Calculated properties

Within LDA, TiYSc2O6 in R32 is found to have a magnetic moment of 0.1 μB/atom.
Within HSE06+D3(BJ), ordered GaP0.25As0.5Sb0.25 in P1 (ordered, space group P1, 60% unlike pairs) (remark: doubtful: it includes the strain energy of another functional's geometry) is found to have a relative energy vs. Cm ordering of -1.585 meV/atom.
Within PBEsol, ordered Cd3As1.5Sb0.5 in R-3m is found to have a cell length a of 9.245 Å, a c lattice constant of 10.65 Å, a crystallographic density Dx of 6.455 g cm⁻³ and an average nearest-neighbor distance of 2.743 Å.
Within PET-OMat-S+D3(BJ) (machine-learned potential), Bi2Te3 in R-3m (remark: without LO-TO splitting) is found to have a maximum zone-center phonon frequency (no LO-TO splitting) of 145 cm⁻¹. Measurements on it find a highest zone-centre phonon of 134 cm⁻¹ (tetradymite, Raman spectroscopy).
α-SnO in P4/nmm was studied in rVV10, where its cell length a equals 3.890 Å, its c lattice constant equals 4.946 Å, its crystallographic density Dx equals 5.977 g cm⁻³ and its average nearest-neighbor distance equals 2.267 Å. Measurements on it find a = 3.796 Å (litharge type (B10)) and a density of 6.25 g/cm³ (tetragonal, PbO (red) type).
SnCuO2 in P4mm was studied in SevenNet-l3i5 (machine-learned potential) (remark: doubtful: it includes the strain energy of another functional's geometry), where its ΔHf equals -0.8 eV per atom.
GeSnO3 in Pm-3m was studied in MS2, where its average volume per atom equals 13 Å^3/atom.
Within PBE0, InSc2N3 in Immm is found to have a calculated bandgap of 3.0 eV.
Within PBEsol, AlH3 in R-3c (-2.25% biaxial strain in the (10-10) plane, other dimensions held) is found to have a static relative permittivity of 13.
Within LDA, SnMnAg2 in Fm-3m is found to have a DOS within ~0.2 eV of EF of 0.382 states/eV per atom, a mean magnitude of the group velocity on the Fermi surface of 6.379 10⁵ m/s, a degree of spin polarisation around EF of -36.04 % and a maximum local spin moment of 3.721 μB.
Ba3SeTe2 in P-6m2 was studied in rev-vdW-DF2, where its hole effective mass (harmonic mean over directions) equals 0.391 m_e, its G_VRH equals 18.02 GPa, its Young's modulus E in the Hill approximation equals 45.72 GPa, its elastic tensor component C11 equals 51.41 GPa and its elastic tensor component C12 equals 22.69 GPa.
Mg3P2 in Pn-3m was studied in PBE, where its calculated minimum direct band gap equals 1.225 eV. When Mg3P2 (Ia-3) is measured, the band gap is 1.6 eV (approximate value).
Within PBEsol, Ba3ZrSn2O9 in Pmmm (on the lattice of Pb3ZrSn2O9) is found to have a conduction-band effective mass of 0.27 m_e.
Li7Mg in P-6m2 (+0.8% biaxial strain in the (0001) plane) was studied in MEAM (force field), where its E_strained − E_unstrained equals 0.259 meV/atom and its ⟨σ∥⟩ (tension positive) equals 0.246 GPa.
ReTaS2Se2 in P3m1 was studied in LDA (remark: doubtful: it includes the strain energy of another functional's geometry), where its ΔHf equals -0.7 eV per atom.
Within PBEsol, SnZnCdO4 in Imma (+1.6% (010) biaxial strain, out-of-plane dimension fixed) is found to have a ⟨σ∥⟩ (tension positive) of 4.367 GPa.
Within WC, FeSc2Hf in P4/mmm is found to have a DOS within ~0.2 eV of EF of 1.015 states/eV per atom and a mean magnitude of the group velocity on the Fermi surface of 2.646 10⁵ m/s.
LuLaO3 in P3m1 (ε_[0001] = -1%, uniaxial) was studied in PBEsol, where its average transverse strain equals 0.245 %.
MgSrSe2 in R-3m was studied in PBEsol, where its frequency of the lowest Γ-point optical mode (negative values denote imaginary frequencies) equals 115.9 cm⁻¹.
Within PBE, WTa2CN2 in Amm2 (+1.6% isotropic strain within the (100) plane) is found to have a DOS within ~0.2 eV of EF of 0.059 states/eV per atom, an E_strained − E_unstrained of 13.34 meV/atom and a ⟨σ∥⟩ (tension positive) of 11.99 GPa.
ordered Ga0.5Al0.5As0.25Sb0.75 in R3m (ε_[0001] = -2.25%, uniaxial) was studied in PBEsol, where its frequency of the lowest Γ-point optical mode (negative values denote imaginary frequencies) equals 35.56 cm⁻¹.
Within LDA, Ni2Co3Si10 in C2/m ([010], [001] shear strain component = +0.75%) is found to have a DOS within ~0.4 eV of EF of 0.207 states/eV per atom, an E_strained − E_unstrained of 0.160 meV/atom and a shear stress τ of 0.553 GPa.
A 2D form of ordered Sn0.5Ge0.5STe0.25Se0.75 (in-plane εxx = εyy = +1.6%) was studied in PBEsol, where its E_strained − E_unstrained equals 4.926 meV/atom and its average in-plane stress σ2D (+ tensile, − compressive) equals 1.278 N/m.
Within PBE, ordered Hf0.25Zr0.75S2 in C222 is found to have a ΔHf of -1.5 eV per atom.